Computed values

compound & space group & measured & functional & result \\
\hline
V4WIr5 & P4/mmm & - & DFT-r2SCAN & V 3d orbital occupancy per atom 3.8; normalized first moment of the occupied V 3d projected density of states about EF -2.21 eV; W 5d orbital occupancy per atom 4.9; normalized first moment of the occupied W 5d projected density of states about EF -3.33 eV; Ir 5d orbital occupancy per atom 7.9; normalized first moment of the occupied Ir 5d projected density of states about EF -3.60 eV \\
Fr2Ni3S4 & Fmmm & - & r²SCAN+rVV10 & electron DOS mass mde 3.7 mₑ; Nc at 300 K 1.8e+20 per cm³; energy difference between the first and second conduction bands 0.22 eV; valence-band hole effective mass 3.4 mₑ; m*_DOS,h 7.3 mₑ; effective density of states in the valence band at 300 K 5e+20 per cm³ \\
Ba-Sr-Bi compound Ba₂SrBi₂ & Ibam & - & r²SCAN+rVV10 & Ba-site Vzz -8.38 ×10²¹ V/m²; electric field gradient asymmetry η at the barium nucleus 0.57; magnitude of the Ba quadrupole coupling constant 47.8 MHz; highest zero-field quadrupole resonance frequency of the Ba nuclei 25.2 MHz; Sr-site Vzz -4.18 ×10²¹ V/m²; electric field gradient asymmetry η at the strontium nucleus 0.52 \\
potassium europium iridium hydride (KEuIrH₆) & F-43m & - & DFT-r2SCAN & magnetisation μ0M 0.72 T \\
C₆H₄Cl₃CsN₂O₃ & P2₁/m & - & r²SCAN+rVV10 & electron DOS mass mde 4.6 mₑ; Nc at 300 K 2.5e+20 per cm³; energy difference between the first and second conduction bands 0.04 eV; valence-band hole effective mass 2.8 mₑ; m*_DOS,h 3.3 mₑ; effective density of states in the valence band at 300 K 1.5e+20 per cm³ \\
potassium sodium gold phosphide (K₄NaAuP₂) & P6₃/mmc & - & r²SCAN+rVV10 & Au–P nearest-neighbor distance 2.37 angstrom; Na–Au nearest-neighbor distance 3.16 angstrom; K–P nearest-neighbor distance 3.21 angstrom \\
europium rhenium sulfide (Eu₂Re₆S₁₁) & R-3c & - & DFT-r2SCAN & hydrostatic pressure coefficient of the energy gap -33.4 meV/GPa; theoretical change in band gap per unit volumetric strain 2.02 eV; theoretical direct-gap volume deformation potential aV 2.01 eV; d(log moment)/d(log volume) 0.01; bulk modulus B 60.5 GPa \\
La2CuInSe4 & Cmcm & - & r²SCAN+rVV10 & La 5d orbital occupancy per atom 1.8; La 4f orbital occupancy per atom 0.2; lanthanum 4f band centre (filled states only, valence band top at zero) -1.71 eV; Cu 3d orbital occupancy per atom 9.7; copper 3d band centre (filled states only, valence band top at zero) -1.89 eV; In 5s orbital occupancy per atom 1.9 \\
tin phosphide (SnP₂) & Pa-3 & - & DFT-r2SCAN & Drude plasma energy ħΩ_p 3.07 eV; root-mean-square Fermi velocity 6.30 ×10⁵ m/s; ρλ 34.8 ×10⁻¹⁶ Ω m² \\
AuSb₂P & Cm & - & DFT-r2SCAN & average Au Bader charge -0.48 e; average Sb Bader charge 0.50 e; average P Bader charge -0.53 e \\
orthorhombic MnKF₃ & Pnma & - & DFT-HSE06 & theoretical electronic band gap 5.2 eV \\
magnesium tantalum sulfide (MgTa₃S₆) & P6₃22 & - & DFT-r2SCAN & electronic density of states at the Fermi level N(EF) 0.30 per eV per atom \\
strontium lanthanum iron oxide (Sr₃LaFe₂O₈) & Amm2 & - & r²SCAN+U shifted to the HSE06 gap & real part of the refractive index for E ∥ a at 589 nm 0.92; index of refraction for b-polarized light (589 nm) 0.89; c-axis refractive index at 589 nm 2.40 \\
Ga2BiSb & I-42d & - & r²SCAN+rVV10 & ratio of bulk modulus to shear modulus 1.67; longitudinal wave velocity 3.71 km s⁻¹; shear wave velocity 2.14 km s⁻¹; Debye sound velocity vD 2.37 km s⁻¹; Debye characteristic temperature 228 K; minimal lattice thermal conductivity (k_min) 0.46 W m⁻¹ K⁻¹ \\
LuBr2Cl & C2/m & - & r²SCAN+rVV10 & magnitude of the Br quadrupole coupling constant 83.8 MHz; highest zero-field quadrupole resonance frequency of the Br nuclei 42.1 MHz; Cl-site Vzz -4.85 ×10²¹ V/m²; electric field gradient asymmetry η at the chlorine nucleus 0.42; magnitude of the Cl quadrupole coupling constant 9.59 MHz; highest zero-field quadrupole resonance frequency of the Cl nuclei 4.93 MHz \\
Sr-Co-Rh-In compound Sr₂CoRhIn₄ & Amm2 & - & DFT-r2SCAN & average Sr Bader charge 1.34 e; average Co Bader charge -0.55 e; average Rh Bader charge -1.16 e; average In Bader charge -0.24 e \\
Cr3Co3B8 & Pmm2 & - & DFT-r2SCAN & mean Cr Bader volume 8.1 Å³; mean Co Bader volume 8.9 Å³; mean B Bader volume 7.0 Å³ \\
NaAl(PO4)F & C2/c & - & DFT-r2SCAN & elastic tensor component C11 191 GPa; elastic tensor component C12 69.5 GPa; elastic tensor component C13 60.9 GPa; elastic tensor component C22 314 GPa; elastic tensor component C23 65.2 GPa; elastic tensor component C33 212 GPa \\
Y₄GeS₃ & R-3m & - & DFT-r2SCAN & ΔEf -2.0 eV atom⁻¹ \\
SrLiSbS₃ & P2₁/c & volume = 24.18 Å³/atom (296 K, diffraction) & DFT-r2SCAN & mean atomic volume 25 A^3/atom \\
Mg-Co-Ga compound MgCo₂Ga & P4/mmm & - & DFT-r2SCAN & ρ × λ (worst axis) 26.2 ×10⁻¹⁶ Ω m² \\
gallium titanium fluoride (Ga₂TiF₆) & C2/m & - & r²SCAN+U+rVV10 & Ga-site Vzz -5.16 ×10²¹ V/m²; electric field gradient asymmetry η at the gallium nucleus 0.40; magnitude of the Ga quadrupole coupling constant 21.3 MHz; highest zero-field quadrupole resonance frequency of the Ga nuclei 10.9 MHz; Ti-site Vzz -2.09 ×10²¹ V/m²; electric field gradient asymmetry η at the titanium nucleus 0.72 \\
uranium plutonium hafnium nitride (UPu₂HfN₄) & P2/m & - & DFT-r2SCAN & mean atomic volume 14 A^3/atom \\
Ba(ClO₃)₂·H₂O & C2/c & density = 3180 kg/m³ (293 K) & DFT-r2SCAN & shear elastic modulus 15.0 GPa; tensile modulus 39.3 GPa; Poisson ratio (ν) 0.31; density 3.25 g/cm³; bulk modulus B 34.3 GPa; universal anisotropy factor AU 0.82 \\
NiMn3O8 & R-3m & - & r²SCAN+U+rVV10 & bulk modulus 80 GPa \\
Ba-Ag-Au compound Ba₅AgAu₄ & P4/mmm & - & DFT-r2SCAN & Ba–Au nearest-neighbor distance 3.43 angstrom; Ba–Ag nearest-neighbor distance 3.52 angstrom \\
gadolinium chromium vanadium oxide (GdCrVO₆) & Cc & - & r²SCAN+U & energy above the ground-state hull 139 meV/atom; density 5.60 g/cm³ \\
C₁₇H₁₉IN₂O & P-1 & - & r²SCAN+rVV10 & electron band mass 2.70 mₑ \\
bismuth niobium selenide (BiNbSe) & C2/m & - & DFT-r2SCAN & ΔEf -0.5 eV atom⁻¹ \\
platinum bromide (PtBr) & R-3m & - & r²SCAN+rVV10 & mean atomic volume 22 A^3/atom \\
potassium sodium beryllium hydride (KNaBeH₄) & P6₃ & - & DFT-HSE06 & theoretical electronic band gap 5.7 eV \\
Ba3Ag4Sn8 & C2/m & - & DFT-r2SCAN & mean atomic volume 28 A^3/atom \\